Simulation summary

r²SCAN run on CaHo2ZrN4 in Fmm2, #42 finished: volume = 14 Å³/atom
PBEsol run on Sr5Bi3 in P63/mcm, #193 finished: volume = 37 Å³/atom
PBEsol run on MgTi in Cmme, #67 finished: volume = 19 Å³/atom
r²SCAN run on Pt3V(SO4)4 in P-1, #2 finished: volume = 15 Å³/atom
r2SCAN+U run on Li12Fe4NbO3(HPO4)3(PO4)4(OH) in P1 finished: volume = 10 Å³/atom
r²SCAN run on AgCuAl2Se4 in I-42m, #121 finished: volume = 23 Å³/atom
r²SCAN run on Sr3Cu2Ge3 in Pnma, #62 finished: volume = 24 Å³/atom
r²SCAN run on Ba7Mn6O19 in C2/m finished: volume = 13 Å³/atom
r²SCAN run on TaSiAs in P4/nmm finished: volume = 16 Å³/atom; vs experiment: volume 16.03 Å³/atom (diffraction)
r²SCAN run on TlHf5N4 in R-3m, #166 finished: volume = 14 Å³/atom
r²SCAN run on Co13Pd2 in P-1, #2 finished: volume = 12 Å³/atom
r2SCAN+rVV10 run on UBr3F in C2/m, #12 finished: volume = 28 Å³/atom
r2SCAN+rVV10 run on PbLa2Se4 in I-42d, #122 finished: volume = 27 Å³/atom
r²SCAN run on LiMgBO3 in C2/c finished: volume = 9 Å³/atom
r²SCAN run on Ho2Pd2Pb in Cmmm, #65 finished: volume = 22 Å³/atom; vs experiment: Ho2Pd2Pb (P4/mbm): volume 21.76 Å³/atom (diffraction)
HSEsol run on Mg7Cd8BeSe8S8 in Cm, #8 finished: volume = 24 Å³/atom
r²SCAN run on Sc4BS3 in Cmmm finished: volume = 17 Å³/atom
r²SCAN run on NdCo3Ni3Ge4 in P-6m2, #187, NSP calculation finished: volume = 14 Å³/atom
r²SCAN run on BiScTe3 in R3m, #160 finished: volume = 33 Å³/atom
optB86b-vdW run on SmSI in R-3m, #166 finished: volume = 32 Å³/atom; vs experiment: volume 32.42 Å³/atom (diffraction)
r²SCAN run on Sr2CuFeO3S in P4/nmm, #129 finished: volume = 15 Å³/atom
r²SCAN run on Pb7SiO16 in Immm, #71 finished: volume = 13 Å³/atom
r2SCAN+rVV10 run on Mg2Cd3TeS4 in I-4m2, #119 finished: volume = 26 Å³/atom
r²SCAN run on Mg4Ag3Sn in Im-3m, #229 finished: volume = 19 Å³/atom
r2SCANh run on half-Heusler ScAuSn finished: volume = 22 Å³/atom; vs experiment: volume 22.04 Å³/atom (diffraction)
r2SCAN+rVV10 run on cubic pyrochlore Sc2Ge2O7 finished: volume = 10 Å³/atom
r2SCAN+U run on Cu2CoTeO6 in I212121 finished: volume = 11 Å³/atom
r²SCAN run on Hf3Al in P63/mmc, #194 finished: volume = 20 Å³/atom
r2SCANh run on Ca16ZrGe15O48 in P-1, #2 finished: volume = 10 Å³/atom
r²SCAN run on CaCu5-type GdFe5 finished: volume = 15 Å³/atom; vs experiment: volume 14.36 Å³/atom (diffraction)
r2SCAN+rVV10 run on thiospinel CuTi2S4 in Fd-3m finished: volume = 18 Å³/atom; vs experiment: volume 17.89 Å³/atom (293 K, diffraction)
r²SCAN run on Ca2Ge3O8 in C2/m, #12 finished: volume = 12 Å³/atom